## Fe3O2Br5 (Cmcm)
r²SCAN+U+rVV10 results
V/N: 27 Å^3/atom

## NaAgBi2S4 (Cmc21)
r²SCAN+D3 results
V/N: 24 Å^3/atom

## tetragonal LaSbAs (P4/nmm)
DFT (PBE) results
V/N: 28 Å^3/atom

## Fe3Cl8 (P-3)
r²SCAN+U+rVV10 results
V/N: 27 Å^3/atom

## rhombohedral LuYbO3 (R3c)
r2SCAN meta-GGA results
V/N: 14 Å^3/atom

## RbCrI3 (Pnma)
r²SCAN+rVV10 results
V/N: 36 Å^3/atom
measured: RbCrI3 (C2): volume 37.65 Å³/atom (diffraction)

## monoclinic BeMg2P2 (P21/c)
HSEsol results
V/N: 17 Å^3/atom

## orthorhombic BaB2Se6 (Cmce)
HSEsol results
V/N: 25 Å^3/atom
measured: volume 24.85 Å³/atom (diffraction)

## monoclinic CoLaBa2O (C2/m)
r2SCAN meta-GGA results
V/N: 34 Å^3/atom

## hexagonal Nb3SnSe3 (P63/m)
r2SCAN meta-GGA results
V/N: 21 Å^3/atom

## tetragonal Os2Ru4Nd3P6 (I4/mmm)
r2SCAN meta-GGA results
V/N: 17 Å^3/atom

## CuAlCr2Te4 (I-4)
r²SCAN+rVV10 results
V/N: 28 Å^3/atom